According to r²SCAN+rVV10, orthorhombic Al₂SnS₄ (Fddd) has a density ρ of 3.22 g cm⁻³, an energy above the convex hull of competing phases of 21 meV atom⁻¹ and an energy of cohesion of 4.35 eV/atom.
According to DFT (r2SCAN), monoclinic Cs₂Mg₄SiF₁₄ (C2/m) has a calculated energy gap of 7.92 eV.
According to r²SCAN+rVV10, triclinic MgGa₂TeSe₃ (P1) has a bulk modulus K of 38 GPa.
According to r²SCAN+rVV10, orthorhombic Y₄PoTe₅ (Pmc2₁) has a shear modulus μ of 30 GPa and a Young's modulus (Y) of 77 GPa.
According to r²SCAN+rVV10, a neutral Ag vacancy in AgIn3Te2Se3 (P1) (Ag-rich) has a formation energy of 1.07 eV.
Measurements on SrZn2N2 (P-3m1) find a band gap of 1.6 eV (powder). According to HSE06, with r²SCAN's spin-orbit correction, trigonal SrZn₂N₂ (P3̄m1) (light: sun, lifetime: 1, gap: HSE06, bands: semilocal) has a calculated band-gap energy (E_g) in the PV cell of 1.65 eV.
According to DFT (r2SCAN), monoclinic La₄Mn₃O₁₂ (P2₁/c) has a maximum on-site magnetic moment of 2.43 μB, a magnetization of 0.00 T and an energy of the lowest non-ferromagnetic order relative to the ferromagnetic state of -19 meV per magnetic atom.
According to DFT (r2SCAN), the (010) surface of RbNi4Pb4Bi8 (P21) (no spin) has a γ_surf of 0.08 J/m².
At the r²SCAN+rVV10 level, rhombohedral LiAlC (R3̄m) shows a calculated energy gap of 0.63 eV.
At the r²SCAN+U level, monoclinic La₂Ni₂O₅ (C2/c) shows a formation enthalpy of -2.55 eV/atom.
According to DFT (r2SCAN), rhombohedral Y₆CrO₁₂ (R3̄) has a cell volume per atom of 13.1 Å³/atom.
At the DFT (r2SCAN) level, rhombohedral Cs₉Pd₅C₅(0001) (R3̄) shows a γ_surf of 0.27 J/m².
According to r²SCAN+rVV10, tetragonal Ca₃CdO₄ (P4/nmm) has a bulk modulus K of 127 GPa.
At the r²SCAN+rVV10 level, the (101) surface of Sb2TeSe3 (P21/m) shows a γ_surf of 0.20 J/m².
At the DFT (r2SCAN) level, Sc3Ti2Si3 (P63/mcm) (remark: the magnetic order is undecided) shows a magnetization M of 0.26 μB/atom.
According to DFT (r2SCAN), orthorhombic Pb₃HgRu₄O₁₄ (Pmna) has a bulk modulus K of 147 GPa.
According to r²SCAN+rVV10, a neutral vacancy on the iodine sublattice (V_I) in cubic K₈PdI₆ (Fm3̄m) has a M_tot(with vacancy) − M_tot(pristine) of 1 μB.
At the r²SCAN+rVV10 level, orthorhombic CsSi₁₃P₃ (Pmmn) shows a cell volume per atom of 21.8 Å³/atom.
According to evGW0, monoclinic Li₆CdGe₃Te₂Se₄S₄ (C2) has a calculated energy gap of 3.50 eV.
At the hybrid DFT (HSE06) level, monoclinic Y₂MgPdO₆ (P2₁/c) shows a calculated direct gap E_g^dir of 3.48 eV.
At the DFT-PBEsol level, tetragonal ScTiTaOs₄Al(2 0 1) (P4/mmm) shows an electron work function of 4.16 eV.
At the hybrid DFT (HSE06) level, hexagonal Ba₃AuI₅ (P6̄m2) shows a calculated energy gap of 2.67 eV.
According to DFT (r2SCAN), Ta₂AlC MAX phase(0001) (remark: on the Al side of (0001), nearest to Al) has an E_a(H₂O* dissociation, r2SCAN) of 0.32 eV and a transition-state (TS) energy for H₂O splitting at the r2SCAN level of -0.54 eV.
At the DFT (r2SCAN) level, hexagonal Cu₆As(112̄0) (P6₃/m) shows a γ_surf of 1.09 J/m².
According to DFT (r2SCAN), tetragonal CrO(PO₄) (P4/n) has a formation enthalpy of -2.07 eV/atom.
According to DFT (r2SCAN), MoTc2Al (Fm-3m) has a cell volume per atom of 14.5 Å³/atom.
According to DFT (r2SCAN), tetragonal Zn₂AlVN₄ (I4̄) has a cell volume per atom of 11.2 Å³/atom.
When VIr3 (Pm-3m) is measured, the volume is 13.83 Å³/atom (diffraction). According to DFT (r2SCAN), VIr3 (Pm-3m) has a cell volume per atom of 13.8 Å³/atom.
According to DFT (r2SCAN), Cs2LiPO4 (Pnma) has a bulk modulus K of 33 GPa.
At the an estimate of Ce³⁺'s light (PBEsol ΔSCF and a learned potential's force constants, scaled to measurement) level, Li8Ba3Ca3Si4N12 (P2) shows an estimated Ce³⁺ 5d→4f emission energy of 1.94 eV.
At the DFT (r2SCAN) level, rhombohedral Ni₃Pt₂In₂Ga₈ (R3̄m) shows a shear modulus μ of 28 GPa and a Young's modulus (Y) of 78 GPa.
At the DD-RSH-CAM with spin-orbit coupling level, monoclinic BiGa(BO₃)₂ (C2) shows a calculated energy gap of 6.71 eV.